Computed values

| formula | space group | system | theory | calculated smallest direct gap [eV] | experiment |
|---|---|---|---|---|---|
| SnPbCs2Br6 | P4/mmm | (110) plane strained biaxially by +1.2% | PBE0 | 2.498 | - |
| SiGeO4 | P21/c | - | PBE | 2.648 | - |
| GaN | P63/mmc | - | GW (G0W0@PBE) | 2.826 | GaN (P63mc): band gap = 3.39 eV (bulk) |
| GaInO3 | R32 | - | HSE06@PBE | 3.040 | GaInO3 (β-Ga2O3 type, C2/m): band gap = 3.3 eV (approximate) |
| anti-K2NiF4-type Sr4P2O | - | - | HSE06@PBE | 2.129 | - |
| Ti2SiGeO8 | Immm | +1% biaxial strain in the (001) plane | PBEsol | 1.114 | - |
| α-quartz SiO2 | P3_221 | (0001) plane strained biaxially by +1% | PBE0@PBE | 8.557 | unstrained SiO2 (P42/mnm): optical gap = 8.75 eV (single crystal, 290 K, optical absorption threshold) |
| Ge2SbBiTe5 | P3m1 | - | HSE06@PBE | 0.676 | - |
| Sn2Cs2Cl3Br3 | P-4m2 | +3.6% strain along the [100] axis, no transverse cell relaxation | HSE06@PBE | 1.452 | unstrained CsSnCl1.5Br1.5 (alloy, Pm-3m): band gap = 2.26 eV (diffuse reflectance) |
| ZnSiN2 | P3m1 | - | PBE | 0.615 | - |
| MoWS3Se | Cm | (100) plane strained biaxially by -2% | PBE+D3(BJ) | 1.185 | - |
| Al2PAs | P-4m2 | - | GW (G0W0@PBEsol) | 2.045 | - |
| Ga3P2As | P3m1 | - | PBE+D3(BJ) | 1.310 | - |
| NbTaK2O6 | R3m | - | PBE+U | 2.276 | - |
| CsCl-type CsBr | Pm-3m | at 4 GPa | GW (G0W0@PBE) | 6.682 | CsBr (CsCl type, Pm-3m) at ambient pressure: band gap = 7.3 eV (mostly low-temperature values) |
| PbHfSr2O6 | P4/mmm | - | r2SCAN | 2.186 | - |